crystal & symmetry & case & experiment & method & remark & result \\
\hline
Ga5P2As3 & Imm2 & (100) surface, 3.9 Å film & bulk GaAs0.6P0.4 (alloy, F-43m): band gap = 1.91 eV (300 K) & WC & - & computed band-gap energy 1.8 eV \\
α-cadmium sulfate(100) surface & - & 6.5 Å thick & - & SevenNet-0 (machine-learned potential) & - & surface energy γ 0.3 J/m² \\
Ag6ZnSn & Pmm2 & - & - & DFT-PBEsol & - & unit-cell edge length a 4.674 angstrom; b 5.827 angstrom; c 5.012 angstrom \\
Al$_{10}$CuPt$_4$ & I4/mmm & neutral Al vacancy (site 1 of 3), 30-atom host supercell, chemical potentials taken from the elemental phases & - & PET-MAD-S 1.6 (machine-learned potential) & - & defect formation energy 2.6 eV \\
moissanite-6H (SiC) & - & neutral C vacancy (site 2 of 3), 48-atom supercell, Si-rich conditions & - & DFT-PBE & - & defect formation energy 3.5 eV \\
Sn$_3$HfO$_8$ & P2/m & - & - & DFT-PBEsol & - & unit-cell edge length a 4.791 angstrom; b 3.206 angstrom; c 9.578 angstrom; mass density 7.480 g/cm³; mean distance to the closest neighbouring atom 2.070 angstrom; conventional unit-cell parameter β 90.22 ° \\
vacancy-ordered double perovskite Cs2PtBr6 & Fm-3m & - & - & DFT-PBEsol & - & volume per atom 33 A^3/atom \\
FeTiSr$_2$O$_6$ & P4/mmm & Pt incorporated on the Ti sublattice, sublattice concentration 1/4 & - & DFT (LDA) & doubtful & total spin moment per cell 14.23 μB \\
SnGe$_5$N$_8$ & Pm & - & - & DFT (LDA) & doubtful: it includes the strain energy of another functional's geometry & enthalpy of mixing ΔH$_{mix}$ from the P63/m end members Sn$_3$N$_4$ and Ge$_3$N$_4$ 39.07 meV per atom \\
GaAs & - & - & band gap = 1.4 eV (cubic, 298 K) & hybrid DFT (HSE06) & - & computed band-gap energy 1.4 eV \\
Sn$_4$Pt & Ccce & (110) face, thickness t = 5.6 Å & - & DFT (r2SCAN) & - & surface energy γ 0.5 J/m² \\
CuBa$_2$O$_3$ & - & (001)-oriented film, roughly 13 angstroms thick, using the ordered phase's crystallographic axes, outermost barium atoms replaced by strontium & - & DFT-PBEsol & - & magnetic moment per atom 0.0 Bohr magnetons per atom \\
NaLiNb2Br12 & Pc & sheet, 2 layers & - & DFT-PBE & - & computed band-gap energy 1.4 eV \\
Sn$_2$Zr$_2$S$_7$Se & Cm & - & - & r2SCAN+D3(BJ)-ATM & - & computed maximum bandgap in the neighbourhood of the Fermi energy 0.657 eV; computed ε(lowest unoccupied) − ε(highest occupied) 0.657 eV \\
SnO & - & neutral Sn vacancy in a sheet, 36-atom supercell, O-rich conditions & - & DFT (r2SCAN) & doubtful: it includes the strain energy of another functional's geometry & defect formation energy 0.6 eV \\
NbW2Mo2 & Cm & (010) surface, 4.5 Å film & - & DFT-PBE & - & work function Φ 4.4 eV \\
Ta$_6$CN$_5$ & Amm2 & (010) face, thickness t = 4.6 Å & - & DFT-PBE & - & electronic density of states near the Fermi level (within about 0.2 eV) 1.028 states/eV per atom \\
Ir$_2$MgSi & Fm$\bar{3}$m & - & - & DFT-PBEsol & - & electronic density of states near the Fermi level (within about 0.2 eV) 0.391 states/eV per atom; Fermi velocity averaged over the Fermi surface 3.211 10⁵ m/s \\
α-cristobalite SiO$_2$ & P4$_1$2$_1$2 & - & C44 = 67.2 GPa (single crystal, Brillouin scattering) & MACE-MPA-0 (machine-learned potential) & - & second-order elastic constant C$_{44}$ 71.30 GPa \\
AlGa$_3$InP$_5$ & R3m & - & - & PET-OMat-S (machine-learned potential) & - & min. optical phonon freq. at Γ (imag. as negative) 47.68 cm⁻¹ \\
ReSTe & F$\bar{4}$3m & (001) face, thickness t = 5.0 Å & - & SevenNet-0 (machine-learned potential) & - & surface energy γ 0.3 J/m² \\
MgCdZnO3 & P3m1 & - & - & DFT-PBE & doubtful & hole eff. mass (directional harmonic avg.) 0.561 m_0 \\
WAs & I4$_1$md & (110) face, thickness t = 3.5 Å & - & DFT (LDA) & - & work function Φ 4.7 eV \\
HgCd$_2$SeTe$_2$ & P3m1 & (11$\bar{2}$0) face, thickness t = 6.7 Å & - & HSEsol & - & E$_{vac}$ − E$_{CBM}$ 3.8 eV \\